Calculated properties

| Compound | Symmetry | Case | measured | Method | Remark | Result |
|---|---|---|---|---|---|---|
| ordered Pb₂GeS₁.₅Se₁.₅ | C2/m, no. 12 | - | - | MACE-MPA-0 (machine-learned potential) | - | formation energy -0.41 eV atom⁻¹ |
| 1T-TiS₂ | - | uniaxial [112̄0] strain of -2% | - | AM05 | - | electronic density of states near the Fermi level (within about 0.2 eV) 0.178 states/eV per atom; average electron speed at the Fermi level 3.007 10⁵ m/s |
| C₂HgN₂S₂ | P2₁/c, no. 14 | - | C2HgN2S2 (C2/m): volume 20.12 Å³/atom (diffraction) | MACE-MPA-0+D3(BJ) (machine-learned potential) | - | atomic volume 19.3 Å^3/atom |
| ordered BaAgI₀.₅Br₂.₅ | Cm, no. 8 | - | - | r2SCAN | - | ⟨ε_∞⟩ 3.556; directionally averaged long-wavelength refractive index 1.886 |
| MoV | Pm3̄m, no. 221 | - | - | PBEsol | without LO-TO splitting | maximum zone-center phonon frequency (no LO-TO splitting) 299 cm^-1 |
| GeS₂ | Pnnm, no. 58 | - | GeS2 (I-42d): volume 22.88 Å³/atom (diffraction) | MACE-MPA-0 (machine-learned potential) | - | atomic volume 22.4 Å^3/atom |
| h-BN | P63/mmc | - | BN (hexagonal (layered), P63/mmc): smallest direct gap 6.42 eV (film, 300 K, photocurrent excitation spectroscopy) | DD-PBE0 | - | computed minimum direct band gap 6.852 eV |
| IrAgK₂H₆ | P3̄m1, no. 164 | - | - | HSE06 | - | computed electronic band gap 3.84 eV |
| Ga₂Hf₅C₃ | R3̄m, no. 166 | - | - | PET-OMAD-S (machine-learned potential) | - | compression modulus 144 GPa |
| Ru₂CaGeP | I4mm, no. 107 | - | - | HSE06 | - | electronic density of states near the Fermi level (within about 0.2 eV) 0.359 states/eV per atom; Hill shear modulus 81.24 GPa; VRH Young's modulus 199.5 GPa; elastic modulus C11 279.9 GPa; elastic modulus C12 85.06 GPa; elastic modulus C13 64.53 GPa |
| AlB2-type TiB2 | P6/mmm | - | - | AM05 | - | electronic density of states near the Fermi level (within about 0.4 eV) 0.137 states/eV per atom |
| Ba₄O₃F₂ | C2/m, no. 12 | - | - | LDA | - | computed minimum direct band gap 3.019 eV |
| Mn₃Nb₂Ti | P4/mmm, no. 123 | uniaxial [100] strain of -0.5% | - | PBEsol | without LO-TO splitting | maximum zone-center phonon frequency (no LO-TO splitting) 329 cm^-1 |
| RhRuP | F4̄3m, no. 216 | - | - | SevenNet-l3i5 (machine-learned potential) | - | lowest ω_opt(Γ) (< 0 if imaginary) 170.9 cm^-1 |
| Ba3Sr5Si16 | Pm | - | - | HSE06 | - | computed electronic band gap 1.28 eV |
| Sc4As3Se | Cmmm | - | - | r2SCAN | - | electronic density of states near the Fermi level (within about 0.2 eV) 0.242 states/eV per atom |
| Ba₃GeO₅ | P4̄3m, no. 215 | - | - | PBEsol | without LO-TO splitting | maximum zone-center phonon frequency (no LO-TO splitting) 721 cm^-1 |
| Al₃PSb₂ | I4̄m2, no. 119 | - | - | r2SCAN | - | atomic volume 26.2 Å^3/atom |
| VP₂ | C2/m, no. 12 | - | - | PBEsol | - | electronic density of states near the Fermi level (within about 0.2 eV) 0.172 states/eV per atom; Hill shear modulus 131.9 GPa; VRH Young's modulus 313.7 GPa; polycrystalline Poisson's ratio ν (Hill average) 0.189; isotropic aggregate V_P 8.545 km/s; polycrystalline transverse sound velocity 5.290 km/s |
| Pt₃Si | I4/mcm, no. 140 | - | - | PET-OMAD-S (machine-learned potential) | - | ω_max(Γ) of the simulation cell 398.9 cm^-1 |
| CaPtPb2O6 | Cmmm | +1.5% uniaxial strain along [100] | - | LDA | - | E_strain 1.578 meV/atom; uniaxial stress σ (positive in tension) 2.382 GPa |
| ordered Cd₀.₇₅Zn₀.₂₅S₀.₁₂₅Se₀.₈₇₅ | P3m1, no. 156 | - | - | HSE06 | - | computed electronic band gap 1.60 eV |
| Mg₂Cd₄STe₅ | P3m1, no. 156 | - | - | PBE0-1/3 | - | computed electronic band gap 2.89 eV |
| Zr5Ta | P-62m | - | - | PBEsol | - | computed electronic band gap 0.00 eV |